{"formula": "Ge3Si5", "sg": "Amm2", "case": "-2.4% uniaxial strain along [010], other dimensions held", "xc": "GFN1-xTB (tight binding)", "lowest optical phonon at the zone centre (negative if imaginary) [cm⁻¹]": 60.51}
{"formula": "Cd2SSe", "sg": "P3m1", "xc": "PBEsol", "remark": "without LO-TO splitting", "highest zone-center phonon [cm⁻¹]": 263}
{"formula": "Fe2AsBr", "sg": "P-6m2", "xc": "PET-OMat-S (machine-learned potential)", "volume [Å³ per atom]": 17.9}
{"formula": "body-centered cubic K", "xc": "PBE", "volume [Å³ per atom]": 70.9, "experiment": "volume 72.23 Å³/atom (78 K, diffraction)"}
{"formula": "Bi3Ca", "sg": "Pm-3m", "xc": "PBE+D3", "bulk modulus [GPa]": 45}
{"formula": "PtLi2", "sg": "P6/mmm", "xc": "PET-OMat-S (machine-learned potential)", "volume [Å³ per atom]": 13.5, "experiment": "volume 13.46 Å³/atom (diffraction)"}
{"formula": "Ru3IrO8", "sg": "Cmmm", "xc": "PBE", "elastic Debye temperature [K]": 534.0}
{"formula": "MoW3O12", "sg": "P4/mmm", "xc": "PET-OMat-S (machine-learned potential)", "elastic constant C44 [GPa]": 67.82}